r2SCAN meta-GGA predicts that InAl2C (C2/m, #12) has a mean atomic volume of 16.0 A^3/atom.
BEEF-vdW gives TaMnRh6 (P4/mmm, #123) a mean atomic volume of 14.6 A^3/atom.
r²SCAN+D4 predicts that BeMg2SeS2 (Cm, #8) has a mean atomic volume of 20.7 A^3/atom.
r²SCAN+D3(BJ) gives Ga2SeS (Pmn21) a mean atomic volume of 23.1 A^3/atom.
r2SCAN meta-GGA predicts that Sn2SiTe3S (Cm, #8) has a mean atomic volume of 36.4 A^3/atom.
GGA-PBEsol gives Sr4RhAg2 (C2/m) a mean atomic volume of 32.1 A^3/atom.
r2SCAN meta-GGA predicts that MgHg2ZnSe4 (I-42m) has a mean atomic volume of 27.0 A^3/atom.
vdW-DF3-opt2 predicts that Ca6SiGeN6 (R3, #146) has a mean atomic volume of 15.6 A^3/atom.
GGA-PBEsol gives Sc3AlN4 (P-43m, #215) a mean atomic volume of 13.2 A^3/atom.
MACE-MPA-0 (machine-learned potential) predicts that FeCoPd4Ni5 (Cm) has a mean atomic volume of 12.8 A^3/atom.
GGA-PBEsol gives Cu4Cd2Si2Te5S3 (P1, #1) a mean atomic volume of 23.9 A^3/atom.
GGA-PBEsol gives Zr3Zn4In2 (C2/m) a mean atomic volume of 18.2 A^3/atom.
PET-OMAD-S (machine-learned potential) gives NaSrBi (P-62m, #189) a mean atomic volume of 32.6 A^3/atom.
EAM (force field) gives Co2Cu5Al (Pmm2, #25) a mean atomic volume of 12.2 A^3/atom.
GGA-PBEsol predicts that TaRu3 (P63/mmc, #194) has a mean atomic volume of 14.3 A^3/atom.
r2SCAN meta-GGA gives Ca2OS (Pmmn, #59) a mean atomic volume of 19.3 A^3/atom.
GGA-PBEsol gives Ba4AgAs (P2/m, #10) a mean atomic volume of 49.3 A^3/atom.
PET-MAD-S 1.6 (machine-learned potential) predicts that La2NSeF (C2/m, #12) has a mean atomic volume of 22.2 A^3/atom.
MACE-MPA-0 (machine-learned potential) predicts that Ir2Co3NiAl2 (Pmmm, #47) has a mean atomic volume of 12.5 A^3/atom.
DFT-LDA predicts that ZrO2 (P42/nmc) has a mean atomic volume of 10.8 A^3/atom. When it is measured, the volume is 11.13 Å³/atom (diffraction).
PET-OMAD-S (machine-learned potential) gives La4RuCu3 (Pmm2, #25) (remark: doubtful: it relaxed to a cell whose proportions differ from the given one's by over 8%) a mean atomic volume of 23.3 A^3/atom.
HSE06+D3 gives ZrSnSe4 (P2/c, #13) a mean atomic volume of 26.8 A^3/atom.
MACE-MPA-0 (machine-learned potential) predicts that Ga7Al3 (C2/m, #12) (remark: doubtful: it relaxed to a cell whose proportions differ from the given one's by over 8%) has a mean atomic volume of 17.8 A^3/atom.
mBEEF gives LiSr4Ta2NbO12 (I4/mmm, #139) a mean atomic volume of 13.1 A^3/atom.